First-principles data

Hf6Al2N [Fm-3m]
functional: PBEsol
net moment: 0.0 μB/atom

Ni2MnIn [Fm-3m]
functional: r2SCAN
net moment: 1.2 μB/atom
experiment: saturation moment per atom = 1.1 μB (powder, ground-state spontaneous magnetisation)

Sm5Ga2Bi [I4/mcm]
functional: r2SCAN
remark: 4f moments left out
net moment: 0.1 μB/atom

LaNiAl4 [Pmma]
functional: r2SCAN
net moment: 0.0 μB/atom